DFT results

We ran PBE on BaSrAgSi (Pmmn, orthorhombic) and found that its magnetization M is 0.00 μ_B/atom.

When La2ThC2 (P-3m1) is calculated with r2SCAN+rVV10, the magnetization M is 0.00 μ_B/atom.

We ran r2SCAN on HfCu4In (P63mc, hexagonal) and found that its magnetization M is 0.00 μ_B/atom.

We ran r2SCAN on Na2Ca2Eu (P-3m1, trigonal) (remark: the magnetic order is undecided) and found that its magnetization M is 1.64 μ_B/atom.

When Pt3P2 (Pccn, orthorhombic) is calculated with r2SCAN, the magnetization M is 0.00 μ_B/atom.

When Tl2TiO3 (Cmc21, orthorhombic) is calculated with r2SCAN, the magnetization M is 0.00 μ_B/atom.

When NaZnGaF6 (Pc, monoclinic) is calculated with r2SCAN, the magnetization M is 0.00 μ_B/atom.

We ran r2SCAN+rVV10 on sodium yttrium bromide (C2/m, monoclinic) and found that its magnetization M is 0.00 μ_B/atom.

When Cs2TiF6 (P-3m1) is calculated with r2SCAN, the magnetization M is 0.00 μ_B/atom.

We ran r2SCAN+rVV10 on Ca3CdS4 (C2/m, monoclinic) and found that its magnetization M is 0.00 μ_B/atom.

When MnPtSb (F-43m) is calculated with r2SCAN, the magnetization M is 1.39 μ_B/atom. Experiment gives it a saturation moment per atom of 1.36 μB (polycrystal, 100 K, magnetometry).

When Ta3O4F7 (C2/m, monoclinic) is calculated with r2SCAN+rVV10, the magnetization M is 0.00 μ_B/atom.

When AcPdBiTe (P4/nmm) is calculated with PBE, the magnetization M is 0.00 μ_B/atom.

When WTc2Ge (Fm-3m, cubic) is calculated with r2SCAN+rVV10, the magnetization M is 0.00 μ_B/atom.

When ThRe2Si2C (P4/mmm) is calculated with r2SCAN, the magnetization M is 0.00 μ_B/atom.

When SmNiGa2 (Cmmm, orthorhombic) is calculated with r2SCAN (remark: 4f moments left out), the magnetization M is 0.00 μ_B/atom.